DFT results

compound, symmetry, case, method, remark, result, measured
hexagonal La2O3, P-3m1, -, DD-RSH-CAM, -, theoretical band gap 6.33 eV, band gap 5.8 eV (hexagonal)
orthorhombic Fe4Pd3Pt, C222, -, SevenNet-l3i5 (machine-learned potential), -, volume 13.8 Å³ per atom, -
AgYO2, P63/mmc, -, hybrid DFT (HSE06), -, theoretical band gap 2.66 eV, -
orthorhombic ordered In0.25Ga0.75Sb0.75As0.25, Pmm2, "ε_[100] = -0.75%, uniaxial", DFT (r2SCAN), without LO-TO splitting, highest zone-center phonon 238 cm⁻¹, -
monoclinic K2WO2F4, C2/m, -, DFT (LDA), -, theoretical band gap 2.37 eV, -
rhombohedral BaNiF6, R-3m, "ε_[1-100] = -1%, uniaxial", DFT (PBEsol), -, "energy relative to the unstrained cell 0.278 meV/atom; uniaxial stress, positive in tension -0.691 GPa", -
orthorhombic Y2IrSi, Amm2, -, vdW-DF3-opt2, -, density of states within about 0.2 eV of the Fermi level 0.669 states/eV per atom; mean Fermi velocity 3.162 10⁵ m/s, -
hexagonal MoTe2, -, "ε_[11-20] = -1%, uniaxial", r²SCAN+rVV10, -, lowest optical phonon at the zone centre (negative if imaginary) 23.54 cm⁻¹; mean lattice thermal conductivity at 300 K 18.69 W/(m K); lattice thermal conductivity across the c axis at 300 K 26.86 W/(m K); mean lattice thermal conductivity at 300 K with a single isotope of each element 20.00 W/(m K), "unstrained MoTe2 (P63/mmc): thermal conductivity 19 W/(m K) (single crystal, in the basal plane, 300 K, beam-offset TDTR)"